Simulation summary

[rSCAN] NiAuSn2(10-10) surface (P-3m1), 10.8 Å film (remark: doubtful: it includes the strain energy of another functional's geometry): surface energy γ = 0.9 J/m²
[PBE] BiCu (P63/mmc), neutral vacant Bi site (Va_Bi), 32-atom cell, Bi-rich (remark: doubtful): defect formation energy = 1.0 eV
[WC] In5AlP4As2 (P3m1), neutral interstitial In (In_i), 36-atom cell: theoretical largest energy gap near the Fermi level = 0.278 eV, theoretical gap between the highest occupied and lowest unoccupied levels = 0.000 eV
[PBEsol] Pt2Sn3(0001) surface (P63/mmc), 13.0 Å film: surface energy γ = 0.9 J/m²
[PBE] TaWMo2 (Cmm2), (010) surface, 4.6 Å film: mean NN distance = 2.585 Å, separation of the film's two opposite outermost atomic planes = 2.384 Å, minimum atomic pair distance r_min = 2.504 Å
[PBE] YScTa2O8 (P2) (remark: doubtful): electron band mass = 1.82 m_0
[r2SCAN+rVV10] HfNb2MnP2 (Pmn21): electronic density of states near the Fermi level (within about 0.4 eV) = 0.438 states/eV per atom, electron spin polarization in an energy window around EF = 5.25 %, maximum spin magnetic moment on a single atom = 2.718 μ_B
[r2SCAN+rVV10] TiC (P63/mmc), neutral vacant Ti site (Va_Ti), 32-atom cell: electronic density of states near the Fermi level (within about 0.4 eV) = 0.230 states/eV per atom
[PBE] Hf2TiCN2(001) surface (I4/mmm), 13.7 Å film: theoretical E_gap = 0.0 eV
[HSE06] h-MgO(10-10) surface (P63/mmc), 9.1 Å film: ionization energy = 6.4 eV [experimental value: MgO (Fm-3m): ionisation energy 6.7 eV (MIES)]
[revPBE+D3(BJ)] WZ GaAs(10-10) surface, 13.7 Å film: theoretical lowest direct band-gap energy E_dir = 1.018 eV [experimental value: bulk GaAs (cubic, F-43m): band gap 1.4 eV (298 K)]
[PBE] MgLiP (P-62m), (10-10) surface, 11.3 Å film: electron affinity = 3.1 eV
[PBE+D3(BJ)] GeSi2 (C2/m), neutral vacant Si site (Va_Si) (next to 2 Ge and 2 Si), under -3% of biaxial strain in the (001) plane ({311} on the underlying cubic axes), 36-atom cell: theoretical gap between the highest occupied and lowest unoccupied levels = 0.000 eV
[r2SCAN] wurtzite InSb(11-20) surface (P63mc), 6.9 Å film: electron affinity = 4.2 eV [experimental value: InSb (F-43m): electron affinity 4.59 eV]
[PBEsol] GeBi2Se2Te2 (R-3m) (remark: without LO-TO splitting): highest phonon wavenumber at q = 0 (without LO–TO splitting) = 162 cm^-1
[PBEsol] PtNiSi2, (010) film, about 12 Å thick (on the ordered crystal's own axes), with Pd for the outermost Pt: workfunction = 4.4 eV
[PBEsol] FeCo (Pm-3m), (110) surface, 11.9 Å film: magnetic moment = 2.2 μ_B/atom
[SevenNet-l3i5 (machine-learned potential)] Ga3PO7 (R3m), neutral Li interstitial (Li_i), 33-atom cell, from the pure elements: defect formation energy = -0.6 eV
[PBE] t-ZrO2(100) surface, 5.4 Å film: ionization energy = 4.7 eV
[LDA] Ni2PClBr2 (Pmm2), sheet, 1 layer (remark: doubtful): workfunction = 5.7 eV
[r2SCAN] Al2GeSiO7(010) surface (Cm), 11.8 Å film: surface energy γ = 1.9 J/m²
[SevenNet-l3i5 (machine-learned potential)] HfMo (Cmmm): atomic volume = 18 Å^3/atom
[PBE] ordered In0.5Ga0.5P0.5Sb0.5(11-20) surface (R3m), 6.4 Å film: electron affinity = 4.6 eV
[r2SCAN] γ-Co2SiO4, neutral vacant Co site (Va_Co), 28-atom cell: electronic density of states near the Fermi level (within about 0.4 eV) = 0.336 states/eV per atom, electron spin polarization in an energy window around EF = -98.34 %, net spin magnetization integrated over the cell = 23 μ_B, maximum spin magnetic moment on a single atom = 2.901 μ_B
[PBE0] LiInSnO4 (Pmc21), neutral vacant In site (Va_In), 28-atom cell (remark: doubtful): theoretical largest energy gap near the Fermi level = 1.100 eV
[PBEsol] LiBiSeTe (Pmn21): atomic volume = 27 Å^3/atom
[PBE] ordered ScGa0.5Al0.5O3 (R3): theoretical E_gap = 4.8 eV
[PBE] hexagonal MoP(11-20) surface, 6.4 Å film (remark: doubtful: it includes the strain energy of another functional's geometry): surface energy γ = 2.4 J/m²
[PBEsol] RbBr, (001) film, about 10 Å thick: ionization energy = 5.9 eV
[PBEsol] Be2YNbSi2 (P-3m1), neutral B interstitial (B_i), under +2% of biaxial strain in the (0001) plane (on the ordered crystal's own axes), 24-atom cell, from the pure elements: defect formation energy = 1.3 eV
[rVV10] Bi3SbTe6 (Cm), sheet, 1 layer: theoretical lowest direct band-gap energy E_dir = 1.144 eV
[AM05] ordered HgSe0.25S0.75 (P-43m): formation energy per atom = -0.2 eV per atom